tetragonal ordered Ta₀.₅Nb₀.₅Ga₃ in P4/mmm, tetragonal by PET-OMat-S (machine-learned potential) → VRH shear modulus G 77.71 GPa, Hill-averaged Young's modulus 193.2 GPa, stiffness matrix element C11 218.2 GPa, stiffness matrix element C12 112.8 GPa, stiffness matrix element C13 55.64 GPa, stiffness matrix element C33 246.5 GPa
orthorhombic AlAuSSe in Pmm2, orthorhombic by PET-OMat-S+D3(BJ) (machine-learned potential) → E_f -0.31 eV atom⁻¹
trigonal ordered Ge₀.₂₅Si₀.₇₅ in P3m1, trigonal, +3% biaxial strain in the (0001) plane, other dimensions held by PBE (remark: without LO-TO splitting) → highest Γ-point phonon frequency 451 cm⁻¹ [measured: Ge0.25Si0.75 (diamond-type random alloy, Fd-3m): highest zone-centre phonon 502 cm⁻¹ (film, 300 K, Raman scattering)]
SnO, sheet, +0.8% biaxial strain in its plane by PBE+D3 → wavenumber of the lowest-lying optical phonon at the Brillouin zone centre (negative if imaginary) 88.89 cm⁻¹